DFT results

L12 SnPd3 (#221)
functional: DFT-PBEsol
E_form: -0.54 eV per atom

mullite-type Fe4Bi2O9
functional: DFT (LDA)
cell parameter a: 7.523 Å
b-axis lattice constant: 8.178 Å
lattice constant c: 5.762 Å
experiment: a = 7.905, b = 8.428, c = 6.005 Å (diffraction, on the paper's own axes)